{"formula": "Ca4BiTe2Br", "sg": "I4/mmm, no. 139", "xc": "PBEsol", "computed smallest direct gap [eV]": 0.940}
{"formula": "TlTaF6(11-20)", "sg": "R-3m, no. 166", "case": "11.6 Å thin film", "xc": "HSE06", "computed smallest direct gap [eV]": 6.204}
{"formula": "MgHg2ZnS4", "sg": "R3m", "case": "(11-20) surface, 4.0 Å film", "xc": "AM05", "computed smallest direct gap [eV]": 2.548}
{"formula": "In3Al2P4As", "sg": "Imm2", "xc": "r²SCAN+SOC", "computed smallest direct gap [eV]": 1.623}
{"formula": "delafossite CuGaO2", "sg": "R-3m", "xc": "r²SCAN+D4", "computed smallest direct gap [eV]": 2.247, "measured": "CuGaO2 (Pna21): band gap = 1.47 eV (powder, diffuse reflectance absorption edge)"}
{"formula": "WVO4(110)", "sg": "I41md, no. 109", "case": "9.4 Å thin film", "xc": "HSE06", "remark": "doubtful", "computed smallest direct gap [eV]": 1.059}
{"formula": "Rh2O3(II)-type gallia", "xc": "HSE06", "computed smallest direct gap [eV]": 4.485, "measured": "Ga2O3 (β, C2/m): smallest direct gap = 4.9 eV (ARPES)"}
{"formula": "ordered In0.5Al0.5As0.5Sb0.5(11-20)", "sg": "P3m1, no. 156", "case": "4.3 Å thin film", "xc": "HISS+SOC", "computed smallest direct gap [eV]": 2.418}
{"formula": "YMoN3(110)", "sg": "P21/m, no. 11", "case": "6.0 Å thin film", "xc": "HSE06", "computed smallest direct gap [eV]": 2.699}
{"formula": "hafnium monosulfide (HfS)", "sg": "I41md, no. 109", "case": "(110) facet, 8.3 Å thin film", "xc": "HSE06", "computed smallest direct gap [eV]": 0.265}
{"formula": "Hg3Zn2Te5", "sg": "Imm2", "case": "(100) surface, 8.9 Å film", "xc": "HSE12s", "computed smallest direct gap [eV]": 1.735}
{"formula": "BaZrWN4", "sg": "P21/m", "xc": "HSE12s", "computed smallest direct gap [eV]": 2.906}
{"formula": "lead metastannate (PbSnO3)", "sg": "R-3, no. 148", "xc": "HSE06", "remark": "doubtful: it relaxed to a cell whose proportions differ from the given one's by over 8%", "computed smallest direct gap [eV]": 4.419, "measured": "PbSnO3 (Fd-3m): band gap = 2.8 eV (powder, UV-vis diffuse reflectance)"}
{"formula": "SnGeTe2", "sg": "Pmc21", "xc": "r²SCAN", "computed smallest direct gap [eV]": 0.618}
{"formula": "PbSnS2(010)", "sg": "C2/m, no. 12", "case": "4.1 Å thin film", "xc": "r²SCAN", "computed smallest direct gap [eV]": 1.920}
{"formula": "pyrite palladium dinitride", "xc": "HISS", "computed smallest direct gap [eV]": 0.468}
{"formula": "Ge3S2I2", "sg": "C2/m, no. 12", "xc": "HISS+SOC", "computed smallest direct gap [eV]": 1.595, "hole effective mass (harmonic mean over directions) [m_0]": 0.185}
{"formula": "InAl4As4Sb", "sg": "R3m", "xc": "HSE06", "computed smallest direct gap [eV]": 1.302}
{"formula": "Cu2ZnSiSSe3(010)", "sg": "Cm, no. 8", "case": "7.7 Å thin film", "xc": "HSEsol", "computed smallest direct gap [eV]": 2.283}
{"formula": "InB3N4", "sg": "P3m1", "case": "(11-20) surface, 4.1 Å film", "xc": "HSE06", "computed smallest direct gap [eV]": 1.416}
{"formula": "tritin tetraoxide (Sn3O4)", "sg": "P21/c, no. 14", "case": "atomically thin sheet, N = 2 layers", "xc": "HSEsol", "computed smallest direct gap [eV]": 2.856}
{"formula": "orthorhombic indium(III) tungstate(100)", "case": "13.5 Å thin film", "xc": "optB86b-vdW", "computed smallest direct gap [eV]": 3.913}
{"formula": "ordered Rb0.2Na0.8I", "sg": "C2/m, no. 12", "xc": "HSE06", "computed smallest direct gap [eV]": 4.557}
{"formula": "ordered In0.8Ga0.2As0.6Sb0.4(010)", "sg": "Cm, no. 8", "case": "6.6 Å thin film", "xc": "SOGGA", "computed smallest direct gap [eV]": 0.631}
{"formula": "ordered MgBr0.5I1.5", "sg": "Pm, no. 6", "xc": "HSEsol", "computed smallest direct gap [eV]": 4.431, "hole effective mass (harmonic mean over directions) [m_0]": 0.669}
{"formula": "Cs2PaF7(001)", "sg": "C2/c, no. 15", "case": "13.9 Å thin film", "xc": "HSE06", "remark": "doubtful: this method may have relaxed the cell to another structure than the given one", "computed smallest direct gap [eV]": 6.644}
{"formula": "PtSiS", "case": "(100) film, about 9 Å thick, with Se for the outermost S", "xc": "HSE06", "computed smallest direct gap [eV]": 0.680}
{"formula": "Cs2AuH5", "sg": "I4mm", "case": "(100) surface, 6.2 Å film", "xc": "HSE06", "computed smallest direct gap [eV]": 2.821}
{"formula": "OsAl2", "sg": "I4/mmm, no. 139", "xc": "PBEsol", "computed smallest direct gap [eV]": 1.218}
{"formula": "SrScAgSeTe2", "sg": "Cmcm, no. 63", "xc": "HSE06", "computed smallest direct gap [eV]": 1.591}
{"formula": "ordered In0.5Ga0.5As", "sg": "P-4m2, no. 115", "xc": "HISS", "computed smallest direct gap [eV]": 0.973, "measured": "In0.5Ga0.5As (alloy, F-43m): band gap = 0.72 eV (polycrystal, 300 K, direct, n = 5e16 to 2.5e18 cm-3, photoconductivity)"}
{"formula": "CaMgGe", "sg": "Pnma, no. 62", "xc": "HSEsol+SOC", "computed smallest direct gap [eV]": 0.348}